DFT results

orthorhombic barium zinc oxide (BaZnO2) (Cmcm), ε_biax = -1% in the (010) plane
functional: HSE06 hybrid DFT
calculated energy gap: 3.9 eV

ZrNbRuC (P-6m2)
functional: HISS
D(E) averaged from about 0.2 eV below to about 0.2 eV above EF: 0.446 states/eV per atom

MgZrPdAg (F-43m)
functional: mBEEF
D(E) averaged from about 0.2 eV below to about 0.2 eV above EF: 0.710 states/eV per atom
Fermi velocity averaged over the Fermi surface: 4.456 10⁵ m/s

rhombohedral MgHgO2 (R-3m), external pressure of 8 GPa
functional: optB88-vdW
volume: 13 Å³/atom

rhombohedral BaLa2Pt (R3m)
functional: DFT (PBEsol)
heat of formation: -0.5 eV atom⁻¹

orthorhombic SnSiO4 (Cmmm)
functional: HSE06 hybrid DFT
remark: doubtful: it includes the strain energy of another functional's geometry
heat of formation: -2.1 eV atom⁻¹

tetragonal CaSn2Sb (P4/mmm)
functional: LAK
D(E) averaged from about 0.2 eV below to about 0.2 eV above EF: 0.471 states/eV per atom

2H-WS2 (P63/mmc), +4.5% shear strain between [0001] and [1-100]
functional: rVV10
remark: without LO-TO splitting
highest Γ-point phonon frequency: 419 cm^-1
experiment: unstrained WS2 (P63/mmc): highest zone-centre phonon = 438.3 cm⁻¹ (powder, 300 K, infrared reflectance)

cubic MgTiIrIn (F-43m)
functional: DFT-LDA
min. optical phonon freq. at Γ (imag. as negative): 146.9 cm^-1

CrPb4 (Im-3m)
functional: AM05
remark: not the ground state
volume: 28 Å³/atom

tetragonal Ga2GeSe (I-42d), external pressure of 4 GPa
functional: DFT-LDA
min. optical phonon freq. at Γ (imag. as negative): 55.93 cm^-1

tetragonal Zr2PtH2 (I4/mmm)
functional: vdW-DF2
incompressibility: 128 GPa

RbKCsRhH6 (P3m1)
functional: r2SCAN+D3(BJ)-ATM+SOC
heat of formation: -0.4 eV atom⁻¹

famatinite Cu3SbS4 (I-42m)
functional: r2SCAN meta-GGA
volume: 19 Å³/atom
experiment: volume = 19.55 Å³/atom (diffraction)

trigonal KLiZnTe2 (P3m1)
functional: r2SCAN meta-GGA
electron effective mass: 0.16 m_e

Rb2LiIrI4Br2 (C2/m)
functional: evGW0@r2SCAN
calculated energy gap: 3.5 eV